When a Sb(Te) center (site 6 of 8) in Cd3 Te8 Zn5 (Cm, No. 8) (1 of 24 replaced) is calculated with HSE06 (remark: doubtful: it includes the strain energy of another functional's geometry), the substitution energy is 1.86 eV.

We ran r2SCAN on a La(i)^{×} center in F1 H1 La2 Se2 (P-6m2, No. 187) (periodic cell with 24 atoms) and found that its largest shift of a host atom is 1.290 Å.

When Al1 Nb2 Ni3 (P63/mmc, No. 194) is calculated with MACE-MPA-0 (machine-learned potential), the formation energy is -0.36 eV/atom.

We ran mBEEF on Cr1 Fe2 Ru1 Ta2 (C2/m, No. 12) (remark: doubtful: it includes the strain energy of another functional's geometry) and found that its energy of mixing from Ta2CrFe3 and Ta2CrRu3 in the R-3m structure is -21.62 meV/atom.

We ran PET-OMat-S (machine-learned potential) on the (110) surface plane of As4 Bi1 La5 (I4/mmm, No. 139) (9.3 Å thick) and found that its surface energy is 0.49 J/m2.

When a Pb(Sn) center (site 3 of 3) in Si3 Sn1 (Pm, No. 6) (1 of 6 replaced) is calculated with r2SCAN, the density of states within about 0.4 eV of the Fermi level is 0.130 states/eV per atom.

When a Se(Ag)^{×} center in Ag3 Se4 V1 (P-43m, No. 215) (periodic cell with 32 atoms) is calculated with PBEsol, the net spin moment of the cell is 0.997 μB and the largest spin moment on one atom is 0.249 μB.

We ran rVV10 on a sheet of Mo3 S10 Ta1 W1 (Cm, No. 8) (number of layers: 1) and found that its cleavage energy is 0.49 J/m2.

When a v(Mn)^{×} center in As1 Mn1 O6 Sr2 (I4/m, No. 87) (supercell size: 40 atoms, reference: pure elements) is calculated with HSE06 (remark: doubtful: it includes the strain energy of another functional's geometry), the formation energy is 5.28 eV.

When the (001) surface plane of YInO3 (yttrium indate) (Pnma, No. 62) (8.2 Å thick) is calculated with HSE06, the mean distance to the nearest neighbour is 2.133 Å, the distance between the film's outermost nuclei is 7.155 Å and the shortest distance between two atoms is 2.067 Å.

When Br3 Nb1 Te1 (P2/c, No. 13) is calculated with HISS, the calculated widest gap near the Fermi level is 1.964 eV and the calculated gap between filled and empty levels is 1.964 eV.

When a v(B)^{×} center in Al3 As5 B2 (Cm, No. 8) (supercell size: 30 atoms, reference: pure elements) is calculated with PET-OMat-S (machine-learned potential), the formation energy is 1.32 eV.

When the (101) surface plane of Co2 Mo1 Ti3 (P4/mmm, No. 123) (8.6 Å thick) is calculated with PBEsol, the work function is 4.19 eV.

When S1 Se1 Ta1 (Cm, No. 8) is calculated with HSE06+D3(BJ), the calculated band gap is 0.00 eV. Experiment gives S1 Se1 Ta1 (phase not stated) a band gap of 0 eV (a metal, no gap).

When a sheet of Bi1 Sb1 Se3 (Pmn21, No. 31) (number of layers: 1) is calculated with HSE06+D3(BJ) (remark: doubtful), the electron affinity is 4.23 eV.

When a v(Al)^{×} center (5-fold site) in Ag4 Al3 Sr2 Zn1 (P-4m2, No. 115) (supercell size: 40 atoms, reference: pure elements) is calculated with r2SCAN, the formation energy is 0.68 eV.

We ran PBEsol on SiSe2 (silicon(IV) selenide) (I-42d, No. 122) and found that its volume is 25.4 Å³/atom. Measurements on SiSe2 (Ibam) find a volume of 28.28 Å³/atom (diffraction).

When Ba2 O6 Ti1 Zr1 (Fm-3m, No. 225) is calculated with r2SCAN, the lattice constant a is 8.191 Å.

When Al1 Ga1 In2 N5 Sc1 (Cm, No. 8) is calculated with r2SCAN, the mean electron effective mass is 0.24 m_e.

When Rb4Li4SeSTe2 (I4mm) is calculated with PBEsol, the formation energy is -1.11 eV/atom.

We ran r2SCAN on F6 Pd1 Sn1 (P-31c, No. 163) and found that its formation energy is -2.08 eV/atom.

We ran HSE06 on a Ge(Sb) center (site 2 of 2) in As1 Ga6 P3 Sb2 (P3m1, No. 156) (1 of 6 replaced) and found that its calculated widest gap near the Fermi level is 0.298 eV and its calculated gap between filled and empty levels is 0.000 eV.

When the (010) surface of Na3ErCl6 (P21/c) (3.6 Å film) is calculated with r2SCAN+SOC, the ionization energy is 6.85 eV.

When Ta4CrMo5C4N6 (Cm) (middle pair) is calculated with PBEsol, the density of states within about 0.4 eV of the Fermi level is 0.260 states/eV per atom, the spin polarisation near the Fermi level is 9.10 %, the net spin moment of the cell is 0.458 μB and the largest spin moment on one atom is 0.521 μB.

We ran SevenNet-l3i5 (machine-learned potential) on Y substituting for Sr (site 2 of 4) in Sr7Ca3 (P-1) (1 in 21) and found that its substitution energy is 0.63 eV.

When YNi2Ga (R-3m) is calculated with PBEsol, the density of states within about 0.2 eV of the Fermi level is 0.594 states/eV per atom, the mean Fermi velocity is 4.898 10⁵ m/s, the shear modulus (Hill average) is 45.49 GPa, the Young's modulus (Hill average) is 118.8 GPa, the elastic constant C11 is 212.6 GPa and the elastic constant C12 is 88.77 GPa.

When C1 Si13 (Imm2, No. 44) is calculated with LDA (remark: doubtful: it includes the strain energy of another functional's geometry), the formation energy is 0.09 eV/atom.

We ran HSE06 on the (11-20) surface plane of Ge4 S2 Se1 Te1 (R3m, No. 160) (9.8 Å thick) and found that its mean distance to the nearest neighbour is 2.441 Å, its distance between the film's outermost nuclei is 8.323 Å and its shortest distance between two atoms is 2.231 Å.

When a Te(Ag)^{×} center in Ag1 Al1 Si1 Te4 (I-4, No. 82) (periodic cell with 35 atoms) is calculated with r2SCAN+rVV10, the net spin moment of the cell is 1 μB and the largest spin moment on one atom is 0.345 μB.

We ran PBEsol on Ga2AlB2P5 (Cm) and found that its hole mass (harmonic mean over directions) is 0.283 m_e, its median energy of the optical transitions is 4.691 eV and its energy of mixing from Ga2Al3P5 and Ga2B3P5 in the Cm structure is 50.54 meV/atom.

When C substituting for O (site 1 of 3) in Sr2SnO4 (P42/ncm) (1 in 16) is calculated with r2SCAN, the calculated widest gap near the Fermi level is 1.018 eV and the calculated gap between filled and empty levels is 1.018 eV. In the lab, undoped Sr2SnO4 (Cmce) shows an optical gap of 4.6 eV (roughly, at an unstated temperature, by optical absorption).

We ran rigid-ion Morse (force field) on Ge1 O8 Si1 Sn2 (P2/m, No. 10) and found that its volume is 10.4 Å³/atom.